At the BLYP level, In2BiP (space group P-4m2) shows a mean atomic volume of 36 Å^3/atom.

According to DFT-r2SCAN, Au2LuMgZn2 (space group P-3m1) has a mean atomic volume of 18 Å^3/atom.

According to DFT-HSE06, AsCu3Se4 (space group P-43m) (at 1 GPa) has a mean atomic volume of 21 Å^3/atom.

At the r²SCAN+D4 level, AgBa2Cd2CuS5 (space group Cm) shows a mean atomic volume of 23 Å^3/atom.

At the DFT-HSE06 level, Ge2LaMn2 (space group Fmmm) shows a mean atomic volume of 21 Å^3/atom.

According to DFT-PBEsol, MoPt2 (space group I4/mmm) has a mean atomic volume of 15 Å^3/atom. As measured, MoPt2 (Immm) has a volume of 14.77 Å³/atom (diffraction).

At the DFT (LDA) level, CaGaAsO (space group P63mc) shows a mean atomic volume of 18 Å^3/atom.

At the DFT-PBEsol level, PdPtAuCu2 (space group Cm) shows a mean atomic volume of 14 Å^3/atom.